DFT results

Task: estimate the r2SCAN result for Al2O3 (R-3).
Answer: calculated smallest valence-to-conduction band gap at the same k-point 6.951 eV
Experiment gives Al2O3 (corundum, R-3c) a band gap of 9.1 eV (300 K, normal-incidence specular reflectance).

Q: What does r2SCAN give for rhombohedral In2Au3Sb5 (R3m)?
A: The volume per atom is 31.3 Å^3/atom.

Task: estimate the PBEsol result for TaRu2 (I4/mmm).
Answer: calculated energy gap 0.00 eV

Task: estimate the PET-OMat-S (machine-learned potential) result for MoSiB4 (Immm).
Answer: GH 173.1 GPa, Hill-averaged Young's modulus 415.5 GPa, Poisson's ratio (Hill) 0.200, longitudinal wave velocity of the polycrystalline aggregate 9.314 km s⁻¹, aggregate shear-wave velocity VS 5.703 km s⁻¹ and ΘD (elastic) 911.5 K

Task: estimate the r2SCAN result for orthorhombic ordered CaS0.25Se0.75 (Pmmm).
Answer: heat of formation -2.36 eV per atom

Q: What does r2SCAN give for monoclinic BaSr3Ag4Se6 (Cm)?
A: The volume per atom is 26.6 Å^3/atom.

Task: estimate the PBEsol result for orthorhombic Al4P2AsSb (Amm2) (biaxially strained by -0.75% in the (001) plane).
Answer: E_strained − E_unstrained 0.902 meV/atom and avg. in-plane stress (+ = tension) -0.833 GPa

Task: estimate the r2SCAN result for triclinic Li4Si2SeS5 (P1) (remark: doubtful).
Answer: electron effective mass m* 0.50 mₑ

Task: estimate the WC result for tetragonal HfZrPdZn (P4mm).
Answer: electronic density of states near the Fermi level (within about 0.2 eV) 0.880 states/eV per atom and Fermi-surface average of vF 2.932 10⁵ m/s

Task: estimate the TPSS result for Ru2Cu (P63/mmc).
Answer: electronic density of states near the Fermi level (within about 0.2 eV) 1.155 states/eV per atom

Q: What does PBEsol give for tetragonal Ru2Pt (I4/mmm)?
A: The volume per atom is 13.9 Å^3/atom.

Q: What does PET-OMat-S (machine-learned potential) give for tetragonal ZrSc7Sn4 (I-42m) (remark: without LO-TO splitting)?
A: The highest phonon wavenumber at q = 0 (without LO–TO splitting) is 256 cm^-1.

Q: What does PBEsol on HSE06 bands + SOC give for trigonal BaMg2S3 (P-3m1)?
A: The isotropically averaged electron mobility μe at 300 K is 40.85 cm²/(V s), the basal-plane component of the electron mobility tensor at 300 K is 44.65 cm²/(V s), the electron mobility μe in the c direction at 300 K is 33.26 cm²/(V s), the hole mobility μh at 300 K (averaged over directions) is 37.51 cm²/(V s), the in-plane (ab) hole mobility at 300 K is 24.47 cm²/(V s) and the hole drift mobility μp (∥ c, T = 300 K) is 63.58 cm²/(V s).

Task: estimate the HSE06 result for hexagonal HfCu2 (P6/mmm).
Answer: electronic density of states near the Fermi level (within about 0.2 eV) 0.336 states/eV per atom and Fermi-surface average of vF 5.647 10⁵ m/s

Task: estimate the PBEsol result for Zr3NiCu2Al3 (P-62m).
Answer: electronic density of states near the Fermi level (within about 0.2 eV) 0.533 states/eV per atom, GH 76.30 GPa, Hill-averaged Young's modulus 193.2 GPa, elastic tensor component C11 222.6 GPa, elastic tensor component C12 84.34 GPa and elastic tensor component C13 107.4 GPa

Task: estimate the rSCAN result for tetragonal CdAl2Te4 (I422).
Answer: electronic density of states near the Fermi level (within about 0.2 eV) 0.167 states/eV per atom

Q: What does PBEsol give for rhombohedral indium gallium zinc oxide (InGaZnO4) (R3m) (biaxially strained by +0.5% in the (10-10) plane)?
A: The calculated smallest valence-to-conduction band gap at the same k-point is 1.168 eV.
When unstrained InGaZnO4 (R-3m) is measured, the band gap is 3.27 eV (powder, optical gap).

Task: estimate the PET-OMat-S (machine-learned potential) result for orthorhombic Cs2NaLiZn2Se4 (C222).
Answer: GH 13.04 GPa, Hill-averaged Young's modulus 32.45 GPa, Poisson's ratio (Hill) 0.244, longitudinal wave velocity of the polycrystalline aggregate 2.972 km s⁻¹, aggregate shear-wave velocity VS 1.729 km s⁻¹ and ΘD (elastic) 187.5 K

Task: estimate the r²SCAN+rVV10 result for magnetite (triiron tetraoxide) (Fd-3m) (uniaxial strain ∥ [001]: +3%, transverse dimensions constant).
Answer: electronic density of states near the Fermi level (within about 0.4 eV) 0.493 states/eV per atom, DOS spin polarization near EF -99.94 %, maximum local spin moment 3.966 Bohr magnetons, E_strained − E_unstrained 7.870 meV/atom and uniaxial stress (tension positive) 7.718 GPa
As measured, unstrained Fe3O4 (Fd-3m) has an ordered moment of 4 μB (powder, for Fe, 298 K, A (tetrahedral) site, room temperature uncertain).

Task: estimate the PET-OMAD-S (machine-learned potential) result for tetragonal NaMg2InS4 (I-42m).
Answer: elastic tensor component C44 20.52 GPa, highest Γ-point phonon frequency of the simulation cell 333.4 cm^-1, Poisson's ratio (Hill) 0.371, longitudinal wave velocity of the polycrystalline aggregate 4.895 km s⁻¹, aggregate shear-wave velocity VS 2.218 km s⁻¹ and ΘD (elastic) 256.8 K

Q: What does PBEsol give for rhombohedral sodium lutetium sulfide (NaLuS2) (R-3m)?
A: The volume per atom is 21.1 Å^3/atom.
Experiment gives it a volume of 21.69 Å³/atom (300 K, diffraction).

Q: What does SG4 give for triclinic Au2HgGeTeSSe2 (P1)?
A: The calculated energy gap is 0.56 eV.

Q: What does PBEsol give for tetragonal YNbGe (P4/nmm)?
A: The mass density is 6.849 g/cm^3, the average nearest-neighbour interatomic distance is 2.821 angstrom, the unit-cell parameter a is 3.989 angstrom, the cell parameter along the c axis is 7.755 angstrom and the mean bond length between the Nb site and its 8 nearest neighbours is 2.792 angstrom.

Q: What does TASK give for orthorhombic KLi2Bi (Pmmn)?
A: The calculated smallest valence-to-conduction band gap at the same k-point is 2.007 eV.

Q: What does r2SCAN give for In2Ga3P3As2 (R3m) (+0.5% biaxial strain in the (11-20) plane)?
A: The softest optical mode frequency at q = 0 (negative if unstable) is 40.08 cm^-1.

Q: What does TASK give for monoclinic AlGa3Sb3As (Pm)?
A: The electron effective mass m* is 0.10 mₑ.

Q: What does r²SCANh give for triclinic GaPTe3Se (P1)?
A: The volume per atom is 32.2 Å^3/atom.

Task: estimate the PBEsol result for trigonal Zr2Cu4ZnAl (P-3m1) (using the Zr2Ni4ZnAl cell parameters).
Answer: calculated energy gap 0.00 eV

Task: estimate the HSE12s+SOC result for tetragonal Sc2HfCu (P4/mmm) (uniaxial [001] strain of +1%).
Answer: calculated energy gap 0.00 eV

Task: estimate the DD-r²SCANH+SOC result for monoclinic Li2Tl2STe3 (C2) (biaxially strained by +0.5% in the (001) plane).
Answer: calculated smallest valence-to-conduction band gap at the same k-point 1.372 eV

Q: What does r2SCAN give for tetragonal LaLuZrGa2 (I-4m2) (remark: without LO-TO splitting)?
A: The highest phonon wavenumber at q = 0 (without LO–TO splitting) is 207 cm^-1.

Q: What does PBEsol give for cubic Ca4Fe (Pm-3m)?
A: The volume per atom is 33.9 Å^3/atom.